When K2Se3 (space group P21212) is calculated with r²SCAN, the E_form is -0.91 eV/atom.

When cubic NaMgCoH6 (space group F-43m, No. 216) is calculated with PBE, the E_form is -0.23 eV/atom.

When U2N3 (space group P-3m1) is calculated with r²SCAN, the E_form is -1.64 eV/atom. Experiment gives U2N3 (Ia-3) a formation enthalpy of -169.4 kcal/mol (298 K, dissociation pressure).

When hexagonal TiCrC2 (space group P63/mmc, No. 194) is calculated with r²SCAN, the E_form is -0.43 eV/atom.

We ran PBE on tetragonal RbCaSb (space group P4/nmm, No. 129) and found that its E_form is -0.81 eV/atom.

We ran PBEsol on orthorhombic La3Pd4Ge4 (space group Immm, No. 71) and found that its E_form is -0.94 eV/atom.

When Cs4CuAlTe4 (space group I222) is calculated with r²SCAN, the E_form is -1.03 eV/atom.

When tetragonal Lu2Pd4ZnIn (space group P4/mmm, No. 123) is calculated with PBE, the E_form is -0.77 eV/atom.

We ran r²SCAN on cubic KBeP (space group P213, No. 198) and found that its E_form is -0.37 eV/atom.

We ran r2SCAN+rVV10 on triclinic Cs4Cd2I3Br5 (space group P1, No. 1) and found that its E_form is -1.52 eV/atom.

When Sc2TcPt (space group Fm-3m) is calculated with r²SCAN, the E_form is -0.80 eV/atom.

When monoclinic Ca2FeO4 (space group P21/c, No. 14) is calculated with r2SCAN+U, the E_form is -2.54 eV/atom.

When MoCl3·H2O (space group P-1) is calculated with PBE, the E_form is -1.00 eV/atom.

When KCuP (space group P63/mmc) is calculated with r²SCAN, the E_form is -0.33 eV/atom.

When simple hexagonal silicon (space group P6/mmm, No. 191) is calculated with PBE, the E_form is 0.30 eV/atom.

We ran r²SCAN on rhombohedral CaEu2(PO4)2 (space group R-3m, No. 166) and found that its E_form is -3.10 eV/atom.

We ran r2SCAN+rVV10 on trigonal CsLiHg2Br6 (space group P32, No. 145) and found that its E_form is -1.09 eV/atom.

We ran PBE on FeScSbO6 (space group P-31c) and found that its E_form is -1.88 eV/atom.

We ran PBE on cubic K2FeF6 (space group Fm-3m, No. 225) and found that its E_form is -2.46 eV/atom.

When Th3P4-type La3Se4 is calculated with r²SCAN, the E_form is -2.30 eV/atom. In experiments on it, the formation enthalpy is -1340 kJ/mol (298 K).

We ran r²SCAN on triclinic RaMn2ReO6 (space group P1, No. 1) and found that its E_form is -2.09 eV/atom.

We ran LDA on rhombohedral barium zirconate (space group R-3c, No. 167) and found that its E_form is -3.66 eV/atom. In the lab, BaZrO3 (Pm-3m) shows a formation enthalpy of -1780 kJ/mol (298 K, Barin's thermochemical tables).

We ran r²SCAN on tetragonal Nb2Al (space group I4/mmm, No. 139) (spin-unpolarized) and found that its E_form is -0.20 eV/atom.

We ran r2SCAN+rVV10 on H4P3O2Cl7 (space group P1) and found that its E_form is -0.86 eV/atom.

We ran r2SCAN+rVV10 on monoclinic TiNbTe2Se2 (space group P2/m, No. 10) and found that its E_form is -0.90 eV/atom.

We ran HSEsol on hexagonal BaSrO2 (space group P63/mmc, No. 194) and found that its E_form is -2.74 eV/atom.

When CeTiSi (space group P4/nmm) is calculated with PBE, the E_form is -0.55 eV/atom.

We ran r2SCAN+rVV10 on orthorhombic CsMnFeS3 (space group C2221, No. 20) and found that its E_form is -1.07 eV/atom.

When Cs2GeI6 (space group Fm-3m) is calculated with r2SCAN+rVV10, the E_form is -0.93 eV/atom.

We ran r²SCAN on orthorhombic GdIrBi (space group Pnma, No. 62) and found that its E_form is -0.66 eV/atom.

We ran r²SCAN on triclinic (H3O)H2SO4(HSO4)·H2O (space group P1, No. 1) and found that its E_form is -1.15 eV/atom.

When tetragonal potassium gallium hydride (space group I41/amd, No. 141) is calculated with HSE06, the E_form is -0.20 eV/atom.